DFT results

We ran PBEsol on Ge2 N4 Si1 (Pm) and found that its unit cell dimension a is 7.908 Å, its unit-cell edge length b is 3.025 Å and its c lattice constant is 7.914 Å.
When Ga1 In3 Sb4 (P-43m) is calculated with LDA, the cell volume per atom is 32.2 A^3/atom.
When Co1 Ge1 Ti1 (P-62m) is calculated with PBE, the total magnetic moment per atom is 0.03 μ_B/atom.
We ran PBEsol on Zr2TaWC4 (P-1) and found that its cell volume per atom is 11.5 A^3/atom.
When the (100) surface of rutile VO2 (P42/mnm) (6.8 Å film) is calculated with PBEsol, the D(E) averaged from about 0.2 eV below to about 0.2 eV above EF is 0.421 states/eV per atom, the spin polarisation of the electronic states near the Fermi level is 81.39 % and the largest local spin magnetic moment μ_spin is 1.418 μ_B.
When an isolated sheet of C1 I1 Y1 is calculated with AM05, the D(E) averaged from about 0.4 eV below to about 0.4 eV above EF is 0.233 states/eV per atom.
When Cd1 Se6 Zn5 (P3m1) is calculated with HSE03, the computed VBM–CBM gap is 1.99 eV. As measured, Cd1 Se6 Zn5 (alloy, F-43m) has a band gap of 2.43 eV (295 K, free-exciton photoluminescence).
We ran MS2 on a Ga-for-Cd substitution (Ga_Cd) in Cd1 Mg1 O4 Zn2 (Amm2) (substituted fraction x = 1/4) (remark: doubtful: it includes the strain energy of another functional's geometry) and found that its ΔE_sub is -1.91 eV.